First-principles data

| Crystal | Space group | Case | Functional | Remark | Result | expt. |
|---|---|---|---|---|---|---|
| C3 Nb2 Zr2 | No. 12 | - | HSE | - | volume 13.6 Å³/atom | - |
| In4 P4 S1 Zn1(11-20) surface | No. 160 | film thickness 6.2 Å | r²SCAN | - | mean distance to the nearest neighbour 2.454 Å; distance between the film's outermost nuclei 4.657 Å; shortest distance between two atoms 2.281 Å | - |
| Al1 Ga1 Ti1(001) surface | No. 141 | film thickness 12.0 Å | SG4 | - | theoretical band gap 0.00 eV | - |
| Cu2 Hf1 In1(110) surface | No. 225 | film thickness 8.9 Å | BEEF-vdW | - | density of states within about 0.2 eV of the Fermi level 0.474 states/eV per atom | - |
| Al1 F1 Na1 O4 P1 | No. 15 | Ge_P, 1-in-4 replacement | HSE | - | theoretical widest gap near the Fermi level 5.551 eV; theoretical gap between filled and empty levels 1.487 eV; net spin moment of the cell 1 μB; largest spin moment on one atom 0.411 μB | - |
| F6 Pd1 Sr1 | No. 148 | - | PBE0 | - | theoretical widest gap near the Fermi level 5.321 eV; theoretical gap between filled and empty levels 5.321 eV | - |
| Mg2ZrTi | P4mm | (110) surface, 4.2 Å film | SCAN+rVV10 | doubtful: it includes the strain energy of another functional's geometry | surface energy 1.37 J/m2 | - |
| TiMnFePt | F-43m | (110) surface, 6.4 Å film | optPBE-vdW | doubtful | magnetic moment 1.07 μB/atom | - |
| Au1 Ca1 Sr1 Zn1 | No. 38 | - | GGA-PBEsol | - | density of states within about 0.2 eV of the Fermi level 0.653 states/eV per atom; mean Fermi velocity 4.165 10⁵ m/s | - |
| Ba3 Bi1 Fe2 O9 | No. 164 | neutral Bi_Fe, 30-atom cell, chemical potentials of the pure elements | r²SCAN | - | formation energy 1.52 eV | - |
| ZrNbNiP | P21/m | (010) surface, 5.3 Å film | TM | doubtful: it includes the strain energy of another functional's geometry | surface energy 2.63 J/m2 | - |
| Br6 K2 V1 | No. 12 | - | GGA-PBEsol | - | volume 29.2 Å³/atom | - |
| Cl2 H4 O2 Sr1 | No. 15 | Br_Cl, 1-in-8 replacement | r²SCAN+D3(BJ) | - | theoretical widest gap near the Fermi level 5.749 eV; theoretical gap between filled and empty levels 5.749 eV | - |
| HfO2 | Pca21 | (110) surface, 7.2 Å film | HISS | - | theoretical smallest direct gap 6.049 eV | bulk HfO2 (monoclinic, P21/c): smallest direct gap = 5.61 eV (powder, 300 K, diffuse reflectance) |
| Cu1 O6 Ta2 | No. 2 | - | GGA-PBEsol | not the ground state | volume 12.4 Å³/atom | - |
| AlGeTe3 | Cmc21 | - | HSE | doubtful: it includes the strain energy of another functional's geometry | formation energy -0.23 eV/atom | - |